[DFT-LDA] Sb2SeSTe (space group P2/m), sheet, 3 layers: electron affinity (EA) = 4.9 eV
[r2SCAN meta-GGA] trigonal GeSSe (space group P3m1), 2D slab, 2 ML (remark: doubtful): electron affinity (EA) = 6.1 eV
[PBEsol+D3] 3C-silicon carbide (110) surface, H-passivated thin film, t = 7.7 Å: electron affinity (EA) = 3.2 eV
[DFT-LDA] trigonal AlInP2 (11-20) surface (space group P3m1), 14.0 Å thick: electron affinity (EA) = 4.3 eV
[GGA-PBEsol] trigonal PdRb2C2 (11-20) surface (space group P-3m1), 10.7 Å thick: electron affinity (EA) = 1.2 eV
[r2SCAN meta-GGA] rhombohedral Ge4Si3C (11-20) surface (space group R3m), 3.7 Å thick: electron affinity (EA) = 4.3 eV
[GGA-PBE] rock-salt sodium bromide (110) surface, 6.4 Å thick: electron affinity (EA) = 2.4 eV [observed: NaBr (Fm-3m): electron affinity = 0.4 eV (experimental parameter quoted from the review by Poole et al.)]
[HSE06@PBE] trigonal AlGaP2 (11-20) surface (space group P3m1), 9.6 Å thick: electron affinity (EA) = 3.7 eV
[GGA-PBE] tetragonal lanthanum copper oxysulfide (100) surface (space group P4/nmm), 8.0 Å thick: electron affinity (EA) = 2.3 eV
[DFT-LDA] ZrO2 (space group P42/nmc), (100) surface, 3.6 Å film: electron affinity (EA) = 3.0 eV [observed: ZrO2 (phase not stated): electron affinity = 2.4 eV]
[GGA-PBE] trigonal AlGa2As2Sb (11-20) surface (space group P3m1), 6.3 Å thick: electron affinity (EA) = 4.7 eV
[rSCAN] trigonal Si2GeSn (11-20) surface (space group P3m1), H-passivated thin film, t = 4.1 Å: electron affinity (EA) = 2.9 eV
[GGA-PBE] trigonal Ge3Si (11-20) surface (space group P3m1), H-passivated thin film, t = 8.0 Å: electron affinity (EA) = 3.3 eV
[HSE06@PBE] tetragonal BaO2 (space group I4/mmm), (001) surface, 3.4 Å film: electron affinity (EA) = 1.1 eV
[HSE06 hybrid DFT] tetragonal GaAl2As3 (100) surface (space group I-4m2), 10.0 Å thick: electron affinity (EA) = 4.3 eV
[r2SCAN+D3(BJ)-ATM] hexagonal titanium dioxide (11-20) surface (space group P6_222), 9.5 Å thick: electron affinity (EA) = 4.2 eV [observed: TiO2 (phase not stated): electron affinity = 4 eV]